Experimentally, B2O3 (P3121) has a density of 2.56 g/cm³ (B2O3-I (hexagonal)) and a cohesive energy of 6.4718 eV per atom (hexagonal, 0 K).
Q: What does r²SCAN give for alpha-B2O3 in P3121?
A: The mass per unit volume is 2.53 g cm⁻³, the energy above the convex hull of competing phases is -1553 meV atom⁻¹ and the cohesive energy is 6.72 eV atom⁻¹.

Q: What does r²SCAN give for As3Ba3Rh in F-43m?
A: The average volume per atom is 35 Å^3/atom.

Task: estimate the r²SCAN result for Bi9Co2La9 in I4/mmm.
Answer: modulus of elasticity in shear 29 GPa and Young modulus 75 GPa

Task: estimate the HSE result for B3AsO6 in R3.
Answer: calculated energy gap 6.9 eV

Q: What does r²SCAN give for Co3Cu2Y in P6/mmm?
A: The K_0 is 127 GPa.

Task: estimate the r2SCAN+rVV10 result for B2Co2O3Se3 in P1.
Answer: average volume per atom 15 Å^3/atom

Q: What does HSE06 with spin-orbit coupling give for AsBi3Mg6 in P-3m1?
A: The calculated energy gap is 0.1 eV.

Task: estimate the AFQMC on the volume (with the RPA's size correction) result for F6RaSi in F-43m.
Answer: AFQMC equilibrium volume 16.84 Å^3/atom, AFQMC volume correction -1.3 % and B_AFQMC 33 GPa

Q: What does r²SCAN give for Hf2Nb2Fe4Ge3Si4 in I4/mmm?
A: The average volume per atom is 14 Å^3/atom.

Task: estimate the r²SCAN result for NiSc2 in I4/mmm.
Answer: average volume per atom 19 Å^3/atom

Q: What does r²SCAN give for AgO5SmU in P2_1/c?
A: The mass per unit volume is 8.18 g cm⁻³.

Q: What does r²SCAN give for InMnSi in P4/nmm?
A: The enthalpy of formation is -0.1 eV atom⁻¹.

Task: estimate the r²SCAN result for ordered Mg0.6Cd0.4O in P6_3/mmc.
Answer: mass per unit volume 5.76 g cm⁻³, energy above the convex hull of competing phases 118 meV atom⁻¹ and cohesive energy 4.32 eV atom⁻¹

Q: What does r²SCAN give for ordered In0.5Ga2.5N2 in P-4m2?
A: The net magnetization is 0.0 μ_B/atom.

Task: estimate the r²SCAN result for Ag5F12Li2 in P-1.
Answer: enthalpy of formation -1.6 eV atom⁻¹

Task: estimate the HSE result for BeLi4O4Zn in I-42m.
Answer: calculated energy gap 5.8 eV

Q: What does r²SCAN give for MgNb2Si in Pbcm?
A: The average volume per atom is 18 Å^3/atom.

Task: estimate the HSE06+D3 result for C20H18O2N4 in P-1.
Answer: average volume per atom 10 Å^3/atom

Q: What does r²SCAN give for AlInTe3 in Cc?
A: The net magnetization is 0.0 μ_B/atom.

Q: What does r2SCAN+rVV10 give for La2MgPtSe5 in Pc?
A: The enthalpy of formation is -1.7 eV atom⁻¹.

Task: estimate the r²SCAN result for NaCa6Mn7Te14 in P-3.
Answer: mass per unit volume 5.09 g cm⁻³, energy above the convex hull of competing phases 76 meV atom⁻¹, cohesive energy 3.54 eV atom⁻¹ and density of states at the Fermi energy 0.24 per eV per atom

Task: estimate the r²SCAN result for BCN in R-3m.
Answer: average volume per atom 10 Å^3/atom

Q: What does HSE give for Bi2O7Sr2 in Imma?
A: The calculated min. direct gap is 1.79 eV and the bandgap calculated with spin–orbit coupling (SOC) is 1.69 eV.

Experiment gives AlPO4 (P3121) a volume of 12.89 Å³/atom (diffraction).
Q: What does r²SCAN give for AlPO4 in I4/m?
A: The average volume per atom is 13 Å^3/atom.

Task: estimate the r2SCAN+rVV10 result for Bi2IrTe5 in P-1.
Answer: average volume per atom 32 Å^3/atom

Q: What does r2SCAN+rVV10 give for Cu2LaPd in Pnma?
A: The net magnetization is 0.0 μ_B/atom.

Q: What does r2SCAN+rVV10 give for CrGa3Te6 in C2/m?
A: The average volume per atom is 30 Å^3/atom.

Task: estimate the r²SCAN result for Nb7O8 in Cmmm.
Answer: enthalpy of formation -2.3 eV atom⁻¹

Task: estimate the r2SCAN+U result for Y2Ni2O5 in Pnma.
Answer: mass per unit volume 6.12 g cm⁻³ and energy above the convex hull of competing phases 108 meV atom⁻¹

Task: estimate the r²SCAN result for N2TiY2 in Cmm2.
Answer: largest site-resolved magnetic moment 0.46 Bohr magnetons, magnetization 0.02 T, magnitude of the spin polarisation P at the Fermi energy 9 % and FM stabilisation energy against the most favourable competing order 94 meV per magnetic atom

Q: What does r2SCAN+DMFT at 600 K with a fixed double counting, paramagnetic give for CMn2Si in R-3m (double counting: fixed, bands: r2scan, kelvin: 600)?
A: The DMFT gap in the paramagnetic phase is 0.0 eV, the largest long-lived local moment along one axis in paramagnetic DMFT is 0.80 Bohr magnetons and the maximum instantaneous local moment along a single axis (DMFT) is 2.06 Bohr magnetons.

Task: estimate the AFQMC on cohesion (against r2SCAN) result for Li4O5Se in I4/m.
Answer: change in cohesive energy on going from DFT to auxiliary-field QMC 0.03 eV atom⁻¹